cubic SnSi7C8 (F-43m) by DFT (r2SCAN) (remark: without LO-TO splitting) => highest phonon wavenumber at q = 0 (without LO–TO splitting) 857 cm-1
trigonal Sn2TiSc3N2 (P3m1) by HSE12 => N(E) within ~0.2 eV of E_F 0.285 states/eV per atom
hexagonal Ru2Si (P-62m), same cell size and shape as Co2Si by DFT (PBEsol) => N(E) within ~0.2 eV of E_F 0.570 states/eV per atom
CaScCu2Pb2 (P-3m1) by DFT (PBEsol) => N(E) within ~0.2 eV of E_F 0.474 states/eV per atom
Au5Ag (P-62m) by hybrid DFT (HSE06) => calculated energy gap 0.00 eV
C54 titanium disilicide (Fddd), under uniaxial strain of +2.4% in the [100] direction by DFT (r2SCAN) => mean atomic volume 14.2 Å³/atom; vs lab value: unstrained TiSi2 (Fddd): volume = 14.14 Å³/atom (diffraction)
tetragonal Ga4InP2Sb3 (I-4m2), same cell size and shape as InGa4P2As3 by DFT (r2SCAN) => mean nearest-neighbour distance 2.425 Å, mean bond length between the Sb site and its 4 nearest neighbours 2.505 Å
SnBr2 (C2/m), at 4 GPa by r2SCAN+rVV10 => maximum first-shell bond length around tin 2.963 Å, relative volume change -11.76 %
tetragonal CoRhBaP2 (I-4m2) by hybrid DFT (HSE06) => elastic modulus C33 136.2 GPa, elastic modulus C44 53.24 GPa, Poisson's ratio ν_H in the Hill approximation 0.233, polycrystalline P-wave velocity 5.354 km/s, polycrystalline transverse sound velocity 3.158 km/s, elastic Debye temperature θ_D 395.0 K
tetragonal Ga2AuCuS4 (I-4) by HLE17 => hole conductivity effective mass (directional harmonic mean) 0.640 m₀
tetragonal InCoIrSc (I-4m2) by DFT (PBEsol) => N(E) within ~0.4 eV of E_F 0.453 states/eV per atom, highest Γ-point phonon frequency of the simulation cell 269.8 cm-1
trigonal MoRbSeO6 (P312) by DFT (r2SCAN) => enthalpy of formation -1.46 eV atom⁻¹